Computed values

compound  symmetry  case  measured  method  remark  electron affinity [eV]
CuPt-ordered In<sub>2</sub>PAs(11-20) slab  -  6.3 Å thin film  -  SCAN  -  4.47
InGaSSe  -  nanosheet  -  BLYP  doubtful  4.52
α-germanium(II) telluride(11-20) slab  -  8.3 Å thin film  GeTe (R3m): electron affinity = 4.2 eV (2e+20 carriers per cm³, from Al-Al2O3-GeTe junction, tunnelling)  PBEsol  -  4.09
Ga<sub>2</sub>AlAs<sub>2</sub>Sb(010) slab  Imm2  10.3 Å thin film  -  PBEsol  -  4.30
Ge<sub>2</sub>N<sub>2</sub>O(110) slab  Cmc2<sub>1</sub>  19.7 Å thin film  -  vdW-DF-cx  -  4.50
monoclinic copper germanium sulphide(010) slab  Cc  11.1 Å thin film  -  PW91  -  4.56
3R-gallium monoselenide  -  nanosheet, thickness of 2 layers  GaSe (phase not stated): electron affinity = 3.35 eV  HSE06@PBE  -  3.62
PbHgTe2  R3m  sheet, 3 layers  -  PW91  doubtful  4.72
Al2GaPAs2  Imm2  (100) surface, 9.9 Å film  -  PBEsol  -  4.58
alpha-quartz silicon(IV) oxide(0001) slab  -  9.1 Å thin film  SiO2 (amorphous): electron affinity = 0.9 eV (298 K)  LAK  -  4.53
In<sub>2</sub>NAs(100) slab  Pmn2<sub>1</sub>  3.9 Å thin film  -  PBE+D3(BJ)  -  3.60
Li3Bi  P63/mmc  (0001) surface, 16.9 Å film  -  HSE06  -  2.20
Sn4SO3  -  sheet  -  PBE  doubtful  3.34
α-germanium(II) sulfide  -  nanosheet, thickness of 2 layers  GeS (Pnma): electron affinity = 4.11 eV (photoemission ionisation energy minus band gap)  rev-vdW-DF2  -  3.71
NaGaSe<sub>2</sub>(101) slab  I4/mcm  9.9 Å thin film  -  PBE+D3(BJ)  -  3.46
Si<sub>3</sub>GeSn<sub>2</sub>(100) slab  Imm2  4.1-Å-thick slab passivated with hydrogen  -  PBE  -  3.33
LiBeBO3  P-1  (010) surface, 7.9 Å film  -  HSE06@PBE  -  1.23
Hg<sub>2</sub>SiO<sub>4</sub>  Fddd  nanosheet, thickness of 2 layers  -  HSE06  -  3.60
Ga2AlP2As  P3m1  (11-20) surface, 9.8 Å film  -  RPBE  -  4.22
In6Se5S  Cm  sheet, 2 layers  -  RPBE  doubtful  4.49
Bi<sub>4</sub>InSbTe<sub>9</sub>  Cm  nanosheet, thickness of 2 layers  -  r²SCAN+D4  doubtful  4.80
Al<sub>2</sub>TeSe  -  neutral Te<sub>Se</sub> center in a sheet, 36-atom simulation cell  -  HSE06@PBE  doubtful  3.28
InScZnO<sub>4</sub>(11-20) slab  R3m  5.1 Å thin film  -  PBE  -  3.43
CdGeSe<sub>2</sub>  R3m  nanosheet, 1-layer  -  rev-vdW-DF2  doubtful  5.72
theta-aluminum(III) oxide(100) slab  C2/m  11.6 Å thin film  Al2O3 (phase not stated): electron affinity = 1 eV  HSE06@PBE  -  2.22
MgCdS<sub>2</sub>(11-20) slab  R3m  6.1 Å thin film  -  HSE06@PBE  -  3.39
α-tin(II) oxide  -  nanosheet, 1-layer  SnO (P4/nmm): electron affinity = 3.8 eV (printed film about 4 nm thick, UPS)  r²SCAN+rVV10  -  2.39
Ge2TeSe  R3m  (11-20) surface, 10.1 Å film  -  HSE06  -  4.09
gray tin (elemental tin)  -  (110) face, 7.0-Å-thick slab passivated with hydrogen  -  PBEsol+D3(BJ)  -  3.83
BiSbSeTe<sub>2</sub>  R3m  nanosheet, thickness of 2 layers  -  rev-vdW-DF2  doubtful  4.72
NaCl-type strontium monosulfide(110) slab  -  8.5 Å thin film  -  SCAN  -  1.64
4H diamond (carbon)  P6<sub>3</sub>/mmc  (0001) face, 4.1-Å-thick slab passivated with hydrogen  -  r2SCAN  -  0.68